Calculated properties

ScInN2 (P-6m2, #187) by PBEsol (remark: doubtful: the gap is so narrow that the bands may be inverted) → directionally averaged hole effective mass (harmonic mean) 0.606 mₑ
lithium metaarsenite (LiAsO2) (R-3m, #166) by SevenNet-l3i5+D3(BJ) (machine-learned potential) → Hill shear modulus 44.51 GPa, Young's modulus (Voigt–Reuss–Hill average) 120.4 GPa, second-order elastic constant C11 195.9 GPa, second-order elastic constant C12 121.6 GPa, second-order elastic constant C13 101.3 GPa, second-order elastic constant C33 190.5 GPa
TiGeSi (F222, #22), biaxial ε_∥ = -0.5%, (001) plane by PBEsol → cell parameter a 4.853 Å, length of lattice vector b 8.321 Å, c 8.634 Å, D_calc 5.662 g cm⁻³, average distance from each atom to its closest neighbor 2.569 Å, shortest center-to-vertex distance in the Si coordination polyhedron 2.568 Å
FeSi-type cobalt monosilicide by SevenNet-l3i5 (machine-learned potential) → cell volume per atom 11 Å^3/atom
Ge3Bi2Se3Te3 (C2/m, #12) by PBE → D_calc 6.422 g cm⁻³, average distance from each atom to its closest neighbor 2.869 Å, cell parameter a 13.09 Å, length of lattice vector b 6.070 Å, c 8.534 Å, ∠(a, c) of the conventional cell 106.8 deg
KTaS3 (R3m, #160), at 2 GPa by r²SCAN → cell parameter a 6.810 Å, c 8.474 Å, D_calc 4.628 g cm⁻³, average distance from each atom to its closest neighbor 2.495 Å
GeBi2In2Te7 (P-3m1, #164) by LDA (remark: doubtful: it includes the strain energy of another functional's geometry) → formation enthalpy -0.1 eV/atom
mawbyite (H2PbFe2As2O10), biaxial ε_∥ = -2%, (100) plane by PBE → cell volume per atom 12 Å^3/atom; vs measured: unstrained H2PbFe2As2O10 (C2/m): volume = 11.50 Å³/atom (diffraction)